r²SCAN predicts that Ag2AuIn (space group P3m1) has a mean atomic volume of 19 Å^3/atom.

GGA-PBEsol gives Ba4Sr6PdPt (space group Pmmn, no. 59) (2/2 SL) a mean atomic volume of 47 Å^3/atom.

HSE gives AgScS2 (space group I-42d, no. 122) a mean atomic volume of 24 Å^3/atom.

HSE predicts that Co2NiCuIn4 (space group Pmm2, no. 25) (remark: doubtful) has a mean atomic volume of 16 Å^3/atom.

PET-OMat-S (machine-learned potential) gives W4Co (space group I4/m, no. 87) a mean atomic volume of 15 Å^3/atom.

r²SCAN predicts that V4MoWMnFe (space group Pmm2, no. 25) (1/1 SL) (remark: doubtful: the cells may be in different spin or electronic states, so their differences needn't come from the stated change) has a mean atomic volume of 13 Å^3/atom.

SevenNet-0 (machine-learned potential) predicts that NaCuMnTe2 (space group P3m1) has a mean atomic volume of 26 Å^3/atom.

r2SCAN+D3(BJ) predicts that PNBrCl (space group Cm) (1 + 1 superlattice) has a mean atomic volume of 25 Å^3/atom.

GGA-PBEsol predicts that W2IrPt (space group Pmm2, no. 25) (3/3 SL) has a mean atomic volume of 15 Å^3/atom.

MACE-MPA-0 (machine-learned potential) gives KSbSTe (space group P21/m, no. 11) a mean atomic volume of 32 Å^3/atom.

GGA-PBEsol gives tetragonal NbRu a mean atomic volume of 15 Å^3/atom. Experimentally, it has a volume of 15.88 Å³/atom (diffraction).

HSE gives Ru2P2SeS (space group P-1, no. 2) (4/4 SL) a mean atomic volume of 15 Å^3/atom.

MACE-MPA-0 (machine-learned potential) predicts that SmCoGe (space group P4/nmm, no. 129) has a mean atomic volume of 19 Å^3/atom.